DFT results

| Crystal | Space group | Case | measured | Theory | Remark | Result |
|---|---|---|---|---|---|---|
| monoclinic ordered Zn<sub>0.5</sub>Cd<sub>1.5</sub>SnO<sub>4</sub> | Pm | - | - | PBE | - | electron effective mass m* 0.15 m0 |
| fct FePt | - | neutral vacant Pt site (Va<sub>Pt</sub>), 32-atom cell | - | PBEsol | not the ground state | average displacement of first-nearest-neighbor atoms away from the defect site -0.051 Å; largest displacement magnitude among host-lattice atoms 0.056 Å |
| hexagonal molybdenum ditelluride | - | atomically thin sheet, 1 layer | - | PBE | - | electron effective mass m* 0.58 m0 |
| In (indium) | - | film, in (0001) orientation,, about 14 Å thick, with Al for the outermost In | - | PBE | - | average nearest-neighbor distance 3.149 Å; geometric thickness (center to center of the outermost atoms) 10.32 Å; d<sub>NN</sub> between a substituted site and the rest of the film 3.098 Å |
| orthorhombic ordered In<sub>0.75</sub>Ga<sub>0.25</sub>P<sub>0.5</sub>As<sub>0.5</sub> | Pmm2 | neutral In-on-P antisite defect (In<sub>P</sub>) (next to 2 Ga and 2 In), 32-atom cell, from the pure elements | - | PBEsol | - | E<sub>form</sub> 1.93 eV |
| PtCoSi<sub>2</sub> | - | film, in (010) orientation,, about 12 Å thick (on the ordered crystal's own axes), with Ir for the outermost Pt | - | vdW-DF-cx | - | N(E) within ~0.2 eV of E<sub>F</sub> 0.351 states/eV per atom |
| Tl2As2TiS6 | P-3 | (10-10) surface, 11.4 Å film | - | PW91 | - | electron affinity χ 3.91 eV |
| wurtzite CdTe | P63mc | (11-20) surface, 7.0 Å film | CdTe (P63mc): band gap 1.47 eV (film, UV-Vis absorption) | HSE06@PBE | - | calculated min. direct gap 2.407 eV |